First-principles data

Calculations on W2TiAl in P42/mmc, No. 131 with PBEsol yield a formation enthalpy of -0.1 eV per atom.
Calculations on MgCa3O4 in Pmmm, No. 47 with LDA (remark: doubtful: it includes the strain energy of another functional's geometry) yield a formation enthalpy of -3.3 eV per atom.
Calculations on Ag2WSe4 in I-42m with PET-OMat-S (machine-learned potential) (remark: doubtful: it includes the strain energy of another functional's geometry) yield a formation enthalpy of -0.2 eV per atom.
With MACE-MPA-0 (machine-learned potential), we obtain for Zr2Ga in P63/mmc, No. 194 a formation enthalpy of -0.4 eV per atom. Experimentally, Zr2Ga (I4/mcm) has a formation enthalpy of -160 kJ/mol (give or take 0.022, by direct synthesis calorimetry).
With LDA, we obtain for ZrWS4 in Cm, No. 8 a formation enthalpy of -1.4 eV per atom.
With LDA, we obtain for AuInAg2 in P4mm (remark: doubtful: it includes the strain energy of another functional's geometry) a formation enthalpy of 0.0 eV per atom.
Calculations on BaY2Si6 in R-3m, No. 166 with r²SCAN-L yield a formation enthalpy of -0.4 eV per atom.
With r2SCAN, we obtain for Hf3ZrO2S2 in P3m1, No. 156 a formation enthalpy of -1.9 eV per atom.
With LDA, we obtain for LuCu4In in F-43m, No. 216 a formation enthalpy of -0.3 eV per atom.
With PBEsol, we obtain for Y6SbO12 in R-3 a formation enthalpy of -3.2 eV per atom.
With r2SCAN, we obtain for MgZnPbSnTe4 in P2/m a formation enthalpy of -0.5 eV per atom.
With SevenNet-l3i5 (machine-learned potential), we obtain for TaCo2B2 in I4/mmm, No. 139 a formation enthalpy of -0.6 eV per atom.
With MS-B86bl, we obtain for RbK4CuO2S in P4/mmm a formation enthalpy of -1.0 eV per atom.
Calculations on InGa3P3As in P3m1, No. 156 with r2SCAN yield a formation enthalpy of -0.4 eV per atom.
Calculations on TiMo2NbC2 in Pm, No. 6 with PBEsol yield a formation enthalpy of -0.5 eV per atom.
Calculations on KNaZn2P2 in P-3m1, No. 164 with PET-OMat-S (machine-learned potential) yield a formation enthalpy of -0.5 eV per atom.